Simulation summary

crystal, space group, theory, cell volume per atom [Å3/atom], experiment
CaLa2Zn3, P4/mmm, PET-OMat-S (machine-learned potential), 26, -
Ge2SeO3, P21, MACE-MPA-0 (machine-learned potential), 19, -
LaY₅Ir₂O₁₄, #12, SevenNet-0 (machine-learned potential), 13, -
BaIn2O4, Fd-3m, PBEsol, 16, BaIn2O4 (P21/c): volume = 14.68 Å³/atom (diffraction)
V₂Cr₂GaSe₈, #44, r2SCAN, 21, -
AgZnPO₄, #82, SevenNet-0 (machine-learned potential), 15, "AgZnPO4 (P21/c): volume = 14.08 Å³/atom (296 K, diffraction)"
InAlSb₂, #156, MACE-MPA-0 (machine-learned potential), 33, -
α-ZrNCl, -, r2SCAN+rVV10, 20, ZrNCl (R-3m): volume = 17.29 Å³/atom (diffraction)